Q: What does r²SCAN+D3(BJ)-ATM give for the ferroelectric orthorhombic ZrO2 (110) surface (t_film = 7.3 Å)?
A: The calculated band-gap energy is 4.1 eV.
In the lab, bulk ZrO2 (P21/c) shows a band gap of 5.5 eV.

Q: What does r2SCAN give for the Ga4Sc3Ge2 (10-10) surface in P-62m, No. 189 (t_film = 5.9 Å)?
A: The surface formation energy is 0.9 J/m2.

Q: What does MACE-MPA-0 (machine-learned potential) give for BaSrLi2Bi2Te6 in Pm?
A: The arithmetic mean of the Voigt and Reuss shear moduli is 14.35 GPa, the polycrystalline Young's modulus (Hill) is 36.61 GPa, the maximum zone-centre vibrational frequency of the computational cell is 319.9 1/cm, the ΔE_mix vs. P21/m BaLiBiTe3 and P21/m SrLiBiTe3 is 2.533 meV/atom, the ν_VRH is 0.275 and the longitudinal acoustic velocity (polycrystalline average) is 2.853 km s⁻¹.

Task: estimate the LDA result for CuAu3InSb in R3m.
Answer: near-Fermi-level density of states (DOS, window half-width ≈ 0.4 eV) 0.302 states/eV per atom

Task: estimate the HSE06 result for Si substituting for Al (SiAl) (site 2 of 3) in Al3Ga2N2P3 in P1, No. 1 (1 of 9 replaced).
Answer: calculated widest DOS gap near the Fermi level E_F 0.498 eV and calculated HOMO-LUMO gap 0.000 eV

Task: estimate the PBEsol+DMFT result for the AlCoRh2 (110) surface in Fm-3m, No. 225 (t_film = 8.3 Å).
Answer: maximum long-time d-shell magnetic moment in the paramagnetic phase 1.896 μB and max. instantaneous d moment 2.047 μB

Q: What does LDA give for Te substituting for Cl (TeCl) in teepleite (Na2H4BO4Cl) (1 of 4 replaced)?
A: The M_tot per cell is 0.999 μB and the max. atomic spin moment m_s is 0.407 μB.

Task: estimate the PET-OMat-S (machine-learned potential) result for V5Pd7 in C2/m.
Answer: formation energy from the elements -0.2 eV/atom

Task: estimate the HISS result for the (110) surface of Rh2NiAl in Fm-3m (10.4 Å film) (remark: doubtful: it includes the strain energy of another functional's geometry).
Answer: surface formation energy 1.5 J/m2

Q: What does r²SCAN+rVV10 give for the (010) surface of Ga2AlBAs4 in Cm (3.8 Å film)?
A: The surface formation energy is 0.7 J/m2.

Q: What does vdW-DF3-opt1 give for the In3Hf2Mg (110) surface in P4/mmm, No. 123 (t_film = 4.4 Å)?
A: The near-Fermi-level density of states (DOS, window half-width ≈ 0.2 eV) is 1.064 states/eV per atom.

Task: estimate the HSE06 result for CuRa2PoO6 in Fm-3m, No. 225.
Answer: near-Fermi-level density of states (DOS, window half-width ≈ 0.4 eV) 0.213 states/eV per atom

Task: estimate the mBEEF result for the AlPd2Sr (010) surface in Pmmn, No. 59 (t_film = 6.9 Å).
Answer: E_vac − E_F 3.6 eV

Task: estimate the PET-OMat-S (machine-learned potential) result for B substituting for C (BC) (site 2 of 2) in CaCsCO3F in P-62m, No. 189 (1 of 6 replaced).
Answer: substitution energy E_sub -0.8 eV

Task: estimate the r2SCAN result for Pb substituting for Mg (PbMg) in Sn3Pd3Mg2 in P6_3/mcm, No. 193 (1 of 8 replaced).
Answer: unit cell dimension a 7.994 Å, unit cell dimension c 5.793 Å, average nearest-neighbor distance at the 14-coordinate dopant site 3.127 Å and change in average atomic volume 2.036 %

Task: estimate the rVV10 result for a neutral W vacancy (site 3 of 3) in NbW3Se6Te2 in Pm (24-atom cell, from the pure elements).
Answer: formation enthalpy 2.9 eV

Q: What does PET-OMat-S (machine-learned potential) give for the (10-10) surface of Ti5Ta in P-62m (8.7 Å film)?
A: The surface formation energy is 1.8 J/m2.

Q: What does PET-OMat-S (machine-learned potential) give for In2Al2Cu4La3 in Fmm2, No. 42?
A: The transverse wave speed c_T in a polycrystalline solid is 1.925 km s⁻¹ and the elastic Debye temperature θ_D is 229.5 K.

Q: What does PBEsol give for the MnSb2 (001) surface in Pa-3, No. 205 (t_film = 12.9 Å)?
A: The magnetic moment is 0.8 μB/atom.

Q: What does r2SCAN give for a (0001)-cut slab of AlFe2 (t_film ≈ 10 Å, surface ∥ parent {111}_cubic, outermost Fe → Mn)?
A: The near-Fermi-level density of states (DOS, window half-width ≈ 0.2 eV) is 0.466 states/eV per atom, the degree of spin polarisation around E_F is -4.28 % and the max. atomic spin moment m_s is 3.771 μB.

Task: estimate the r2SCAN result for a neutral interstitial F atom (F_i) in AgCaAsO4 in I-4, No. 82 (28 atoms per supercell).
Answer: M_tot per cell 1 μB and max. atomic spin moment m_s 0.440 μB

Task: estimate the PBEsol result for Ta substituting for Cu in CaCuO2 in P4/mmm (1 in 8).
Answer: substitution energy E_sub -3.7 eV

Q: What does r2SCAN give for vanadium substituting for Al in AlCo2Si2 in P-3m1, No. 164 (1 of 6 replaced)?
A: The substitution energy E_sub is 0.6 eV.

Task: estimate the r2SCAN result for the NiRb2Sb2 (100) surface in Cmcm, No. 63 (t_film = 7.3 Å).
Answer: mean distance to the closest neighbouring atom 2.887 Å, geometric slab thickness excluding atomic radii 5.301 Å and minimum atomic pair distance r_min 2.505 Å